{"formula": "AlGa2N3", "sg": "Cmc2_1", "case": "+3.6% [010] uniaxial strain", "xc": "WC", "cell volume per atom [A^3/atom]": 11.4}
{"formula": "2H-SnS2", "sg": "P-3m1", "case": "+1% biaxial strain in the (0001) plane", "xc": "PBEsol+D3", "cell volume per atom [A^3/atom]": 21.9}
{"formula": "Ge2SbAsTe5", "sg": "P3m1", "case": "-2.4% [1-100] uniaxial strain", "xc": "rev-vdW-DF2", "cell volume per atom [A^3/atom]": 28.6}
{"formula": "CuCoSe2", "sg": "P3m1", "xc": "PET-OMat-S (machine-learned potential)", "remark": "not the ground state", "cell volume per atom [A^3/atom]": 20.1}
{"formula": "PdAu2In", "sg": "P3m1", "case": "at a pressure of 8 GPa", "xc": "r2SCAN meta-GGA", "cell volume per atom [A^3/atom]": 17.2}
{"formula": "B2 NiGa", "xc": "DFT (PBE)", "cell volume per atom [A^3/atom]": 12.5, "expt.": "volume 12.09 Å³/atom (diffraction)"}
{"formula": "In3Ga3PAs5", "sg": "Pmm2", "case": "+0.75% [001] uniaxial strain", "xc": "DFT (PBEsol)", "cell volume per atom [A^3/atom]": 25.0}
{"formula": "Zr4RuPt3Si4", "sg": "Pm", "xc": "SevenNet-0 (machine-learned potential)", "cell volume per atom [A^3/atom]": 16.5}